Formula & Space group & experimental value & Functional & Result \\
\hline
Br2 Eu2 H4 Zn1 & C2 & - & DFT-PBEsol & f-electron excitation energy to the unoccupied bands in the Hubbard-I approximation 2.5 eV \\
Rh8Pd4Te5 & I4/m & - & DFT (r2SCAN) & crystallographic density D_x 10.92 g cm⁻³; energy above the lowest-energy combination of other phases 50 meV atom⁻¹; atomization energy per atom 4.41 eV per atom; total DOS at the Fermi energy 0.63 per eV per atom \\
K1 P1 Zn1 & P6_3/mmc & - & DFT (r2SCAN) & ΔE_f -0.6 eV per atom \\
CeRuB2 & Pnma & - & DFT (r2SCAN) & V/N 13 Å^3/atom \\
Bi1 Rb1 Sb1 & C2/m & - & r²SCAN+rVV10 & ΔE_f -0.3 eV per atom \\
Ge4 Lu3 & Cmcm & - & DFT (r2SCAN) & V/N 21 Å^3/atom \\
F6 Pa1 Tl1 & P2/m & - & DFT (r2SCAN) & magnetic moment per atom 0.0 μB per atom \\
Li5 Pt3 & R-3m & - & DFT (r2SCAN) & magnetic moment per atom 0.0 μB per atom \\
I4 Tl2 Zn1 & P2_1 & volume 38.66 Å³/atom (diffraction) & DFT-PBE & V/N 46 Å^3/atom \\
monoclinic Pt3Si & - & - & DFT (r2SCAN) & V/N 15 Å^3/atom \\
Au2 In1 Mn1 & Fm-3m & - & DFT (r2SCAN) & average energy of the filled Au d states -5.17 eV \\
Ba2 Hg1 & P4/mmm & Ba2 Hg1 (I4/mmm): volume 44.66 Å³/atom (diffraction) & DFT (r2SCAN) & V/N 46 Å^3/atom \\